First-principles data

zinc ferrite (No. 148) by hybrid DFT (HSE06) → calculated E_gap 4.49 eV [measured: ZnFe2O4 (spinel, Fd-3m): band gap = 1.92 eV]
Cu3PSeS3 (Pmn21) by hybrid DFT (HSE06) → calculated E_gap 1.89 eV [measured: band gap = 2.06 eV (photoelectrochemical analysis)]
Cs2K2MgIn2As4 (No. 57) by hybrid DFT (HSE06) → calculated E_gap 1.65 eV
LaThB4C2 (No. 55) by DFT (r2SCAN) → calculated E_gap 0.00 eV
Th3Ni13B2 (No. 191) by DFT (r2SCAN) → calculated E_gap 0.00 eV
Li5TiN3 (No. 44) by r²SCANh → calculated E_gap 3.83 eV
Sc2TeSe2 (Immm) by r²SCAN+rVV10 → calculated E_gap 0.90 eV
Sr3Te2Br2 (No. 166) by r²SCAN+rVV10 → calculated E_gap 2.72 eV
Pt2PdSi (No. 62) by DFT (r2SCAN) → calculated E_gap 0.00 eV
PbCu12Zn6Ge5S24 (C2) by r²SCANh → calculated E_gap 1.27 eV
Sb2TeSe5 (No. 63) by hybrid DFT (HSE06) → calculated E_gap 0.00 eV
Bi7MoO8(NO3)8 (No. 8) by hybrid DFT (HSE06) → calculated E_gap 1.30 eV
Mg2Hg7Se2S7 (No. 44) by r²SCAN+rVV10 → calculated E_gap 0.46 eV
Cs7AsTe2 (No. 10) by hybrid DFT (HSE06) → calculated E_gap 0.90 eV
KAcN2H2 (No. 166) by DD-r²SCANH with spin-orbit coupling → calculated E_gap 3.59 eV
NaMg7Hg23BS32 (No. 8) by HSEsol → calculated E_gap 1.29 eV
Zn8TeSe7 (No. 216) by G0W0 with spin-orbit coupling → calculated E_gap 2.24 eV
KPd2 (No. 227) by DFT (r2SCAN) → calculated E_gap 0.00 eV
In4Al2Si3O11 (No. 18) by hybrid DFT (HSE06) → calculated E_gap 1.94 eV
RbAg2AsS4 (No. 121) by DD-r²SCANH with spin-orbit coupling → calculated E_gap 2.18 eV
Ca4Nb2O9 (No. 165) by hybrid DFT (HSE06) → calculated E_gap 5.58 eV
beryllium silicon nitride (No. 55) by hybrid DFT (HSE06) → calculated E_gap 6.39 eV
Li4WO5 (No. 15) by hybrid DFT (HSE06) → calculated E_gap 5.24 eV [measured: Li4WO5 (P-1): band gap = 4.12 eV (powder, UV-Vis diffuse reflectance)]
xenotime-type gadolinium arsenate by DFT (r2SCAN) → calculated E_gap 4.78 eV
CoRuTe4 (P21/c) by DFT (r2SCAN) → calculated E_gap 0.00 eV
SrRh2O4 (Pnma) by evGW0 → calculated E_gap 2.19 eV
CdZn3Se4 (No. 215) by hybrid DFT (HSE06) → calculated E_gap 2.16 eV [measured: CdZn3Se4 (alloy, F-43m): band gap = 2.46 eV (film, 15 K, photoluminescence)]
Ba2SbBr (No. 166) by hybrid DFT (HSE06) → calculated E_gap 1.55 eV
Li5Hf13N16 (No. 10) by DFT (r2SCAN) → calculated E_gap 0.00 eV
MgZnGeO4 (No. 91) by hybrid DFT (HSE06) → calculated E_gap 4.73 eV
Zn16Si16N31H (No. 1) by r²SCANh → calculated E_gap 3.06 eV
Sr2ZrGeO6 (No. 87) by hybrid DFT (HSE06) → calculated E_gap 6.01 eV